Calculated properties

Crystal  Space group  System  Theory  Cell volume per atom [Å3/atom]  experiment
rhombohedral GaBAsP  No. 160  ε_[1-100] = -0.75%, uniaxial  r2SCAN+rVV10  16.7  -
rhombohedral MgZnO2  No. 166  -  PBEsol  9.5  -
rhombohedral Mg2Zn3O5  No. 166  -  rigid-ion Morse (force field)  9.2  -
CaPdF6  R-3  -2% biaxial strain in the (0001) plane  PBEsol  14.0  unstrained CaPdF6 (R-3): volume = 14.18 Å³/atom (diffraction)
tetragonal W2CuAl5  No. 123  ε_[100] = -0.8%, uniaxial  PBE  14.8  -
Ga3AlN4  R-3m  -  PBEsol  9.1  -
rhombohedral Zn7Se2Te5  No. 160  (0001) biaxial strain, ε = -0.8%  Stillinger-Weber (force field)  26.5  -
Sn2Si4C3Ge3  P3m1  at 1 GPa  rev-vdW-DF2  16.4  -